Compound  Space group  Theory  Volume per atom [Å³/atom]  lab value
NaAlS2 (sodium aluminum sulfide)  R-3m  MS-B86bl  18.4  -
RuGe  P6/mmm  DFT-HSE06  16.3  -
thallium tetrafluoroaluminate  P4/mmm  DFT-PBEsol  14.1  volume = 14.36 Å³/atom (diffraction)
AgS2 (silver sulfide)  Pa-3  DFT-r2SCAN  19.8  -